Computed values

NbTa2C3 (space group Ima2, No. 46) / BLYP / average DOS within approximately ±0.4 eV of the Fermi level: 0.558 states/eV per atom
Ge6SSe3Te2 (space group Pm, No. 6) / PBEsol / volume per atom: 23 Å^3/atom
As2Se3 (space group C2/m, No. 12) / PBE+D3(BJ) / calculated smallest direct gap: 0.651 eV; vs experimental value: As2Se3 (phase not stated): smallest direct gap 2.0 eV (single crystal, 300 K, optical absorption)
TiO2-B, under uniaxial strain of +3.6% in the [010] direction / PBEsol / directionally averaged hole effective mass (harmonic mean): 3.325 m_e; vs experimental value: unstrained TiO2 (anatase, I41/amd): hole mass 0.8 m_e (298 K)
Ni2GeSi (space group P21/m) / revTPSS / average DOS within approximately ±0.2 eV of the Fermi level: 0.311 states/eV per atom
fcc Ag, at a pressure of 3 GPa / SCC-DFTB (tight binding) / calculated bandgap energy: 0.0 eV; vs experimental value: Ag (Fm-3m) at ambient pressure: band gap 0 eV (a metal, no gap)
PtCu3Al4 (space group P4/mmm), +3% biaxial strain in the (001) plane / PBEsol / average DOS within approximately ±0.2 eV of the Fermi level: 0.271 states/eV per atom / mean in-plane stress (negative in compression): 3.027 GPa
LaAsO4 (space group I41/amd, No. 141), at a pressure of 12 GPa / LDA / volume per atom: 13 Å^3/atom